DFT results

compound; space group; system; method; remark; result; experiment
CsKH6SnO6; R3, No. 146; -; HSE06@PBE; -; theoretical smallest direct gap 5.525 eV; -
WVS3Se; P3m1; -; PBE+D3(BJ); -; volume 18 Å^3/atom; -
γ′-tetracobalt nitride; -; -; DFT-PBE; -; total magnetic moment per atom 1.3 μB per atom; -
Sc2Ge2S5; P-3m1, No. 164; -; DFT (LDA); -; formation energy -1.3 eV atom⁻¹; -
3C-silicon carbide; F-43m, No. 216; uniaxial strain ε = +0.75% along [110]; DFT (r2SCAN); -; mh* (harmonic average over directions) 0.455 m₀; unstrained SiC (3C, F-43m): hole mass 0.45 m_e
aragonite CaCO3; Pnma; -; HSE06@PBE; -; theoretical smallest direct gap 6.290 eV; -
InAlPAs; Pmm2, No. 25; -; SCAN; doubtful: it includes the strain energy of another functional's geometry; formation energy -0.5 eV atom⁻¹; -
MnNi2Si; P42/mmc, No. 131; -; DFT (LDA); "not the ground state; doubtful: it includes the strain energy of another functional's geometry"; formation energy -0.3 eV atom⁻¹; -
rock-salt LiCl; Fm-3m; -1% biaxial strain in the (110) plane; PET-OMAD-S (machine-learned potential); -; volume 16 Å^3/atom; unstrained LiCl (Fm-3m): volume 17.00 Å³/atom (diffraction)
FeCo3Ge2O8; C2/m; -; PBE+U; -; total magnetic moment per atom 0.1 μB per atom; -
TiNbAl2; P4/mmm, No. 123; -; DFT-PBE; -; c-axis resistivity scaling figure of merit (ρ0λ) 11.30 10⁻¹⁶ Ω m²; -
VNiSi; F-43m, No. 216; -; DFT-PBE; -; total magnetic moment per atom 0.3 μB per atom; -
ordered SnS0.5Se0.5; Cm, No. 8; -; DFT-PBE; doubtful: it includes the strain energy of another functional's geometry; ΔE vs. Pmn21 order 0.156 meV per atom; -
silver indium selenide (AgInSe2); P4/nmm, No. 129; -1.5% isotropic strain within the (001) plane; DFT-PBEsol; -; volume 22 Å^3/atom; unstrained AgInSe2 (I-42d): volume 27.00 Å³/atom (diffraction)
CuGaSeTe; P3m1, No. 156; -; PET-MAD-S 1.6 (machine-learned potential); -; frequency of the lowest Γ-point optical mode (negative values denote imaginary frequencies) 46.76 cm-1; -
BiSbTe3; R3m, No. 160; uniaxial strain ε = +2.25% along [1-100]; PBE+D3(BJ); -; "unit-cell edge length a 4.390 Å; unit-cell parameter c 29.68 Å; mass per unit volume 7.278 g/cm³; mean distance to the closest neighbouring atom 3.062 Å; distance from tellurium to the closest atom in its first coordination shell 3.009 Å; first-shell Te bond distance (max.) 3.239 Å"; -